crystal	symmetry	case	method	theoretical minimum direct energy gap [eV]	observed
wurtzite AlAs(11$\bar{2}$0) slab	-	d$_{slab}$ = 12.0 Å	HSE06	2.286	bulk AlAs (zincblende, F-43m): smallest direct gap = 3.03 eV (300 K, excitonic gap, high impurity content, photoluminescence)
BiCuSeO	P4/nmm	-	HSEsol	1.095	-
Ga$_{3}$PAsSb(11$\bar{2}$0) slab	P3m1	d$_{slab}$ = 6.1 Å	HSE06	0.934	-
AlPO$_{4}$(001) slab	P2$_{1}$	d$_{slab}$ = 13.5 Å	PBE+D3	4.495	-
KAg$_{2}$SbTe$_{4}$(100) slab	I$\bar{4}$2m	d$_{slab}$ = 14.6 Å	RPBE	0.601	-
Ga$_{3}$AlP$_{2}$As$_{2}$(010) slab	Cm	d$_{slab}$ = 5.9 Å	HSE06@PBE	1.146	-
MoSeTe	P$\bar{3}$m1	sheet, 1-layer-thick film	HSE06@PBE	1.961	-
ordered SnS$_{0.5}$Se$_{0.5}$(11$\bar{2}$0) slab	R$\bar{3}$m	d$_{slab}$ = 8.4 Å	HSE06	1.559	-
zinc-blende GaP	F-43m	-	r2SCAN	2.362	smallest direct gap = 2.78 eV (298 K, at zone centre)
B$_{3}$NP$_{2}$	Imm2	-	revPBE	1.157	-
Al$_{4}$GeO$_{8}$(001) slab	C2/m	d$_{slab}$ = 15.2 Å	HSE06@PBE	3.944	-
Sb4AsTe4Br	Cm	sheet, 1 layer	HSE06	1.154	-
Bi$_{2}$Se$_{3}$(100) slab	Pnma	d$_{slab}$ = 17.5 Å	HSE06@PBE	1.608	bulk Bi2Se3 (quintuple-layer structure, R-3m): band gap = 0.3 eV (ARPES)
Bi2Te2Se	R-3m	sheet, 3 layers	PBE+D3	0.391	Bi2Te2Se (R-3m): band gap = 0.3 eV (n-type)
3C-SiC(110) slab	F$\bar{4}$3m	10.8 Å film with H-terminated surfaces	PBE	1.901	bulk SiC (3C, F-43m): smallest direct gap = 6.0 eV (298 K)
BN	P$\bar{6}$m2	-	PBE0	6.553	BN (hexagonal layered, P63/mmc): smallest direct gap = 6.36 eV (film, 300 K, photocurrent excitation spectroscopy)